First-principles data

| formula | space group | case | theory | remark | result | observed |
|---|---|---|---|---|---|---|
| Rb2Ta3Br9 (rubidium tantalum bromide) | C2/m, #12 | - | DFT-r2SCAN | - | atomic volume 32.0 Å³/atom | - |
| CaBeO2 | I-42d | - | DFT-r2SCAN | - | calculated energy gap 5.48 eV | - |
| RbHfF5 (rubidium hafnium fluoride) | Cmce, #64 | (1 1 0)-oriented surface | DFT-r2SCAN | - | γ_surf 0.33 J/m^2 | - |
| BaNb2O6 | Pbam | - | DD-RSH-CAM with spin-orbit coupling | - | calculated energy gap 5.13 eV | BaNb2O6 (C2221): band gap = 3.77 eV (powder, diffuse reflectance) |
| Ir-Au-In compound IrAuIn4 | P4/mmm, #123 | - | DFT-r2SCAN | - | G 29 GPa; tensile modulus 79 GPa | - |
| MnAsO4 | P21/c, #14 | - | r2SCAN+U | - | bulk modulus K 73 GPa | - |
| Sr-Au-Zn compound Sr2Au9Zn3 | C222, #21 | - | r2SCAN+rVV10, with independent particles | - | k_film(193 nm) 1.40; optical constant n of the film at a wavelength of 193 nm 1.26; absorber thickness for OD = 3 at λ = 193 nm 79 nm | - |
| Sr12Al14O33 (strontium aluminum oxide) | P1, #1 | - | PBE0 | without LO-TO splitting | maximum zone-center phonon frequency (no LO-TO splitting) 910 1/cm | - |
| HfGe2O6 | P42/mnm, #136 | - | DFT-HSE06 | - | net spin moment 0.00 μB per atom | - |
| Sc2GaV2O8 | C2/m | - | DFT-r2SCAN | the magnetic order is undecided | maximum local magnetic moment 1.09 Bohr magnetons; magnetization 0.25 T | - |
| Mn13Ge2 (manganese germanide) | P-1, #2 | - | DFT-r2SCAN | - | atomic volume 14.8 Å³/atom | - |
| K-In-Sn compound KIn2Sn3 | P-3m1, #164 | - | Meep, on r2SCAN+rVV10 | - | WGP extinction ratio at 193 nm 1.5 dB; wire-grid polarizer transmittance at 193 nm 29 % | - |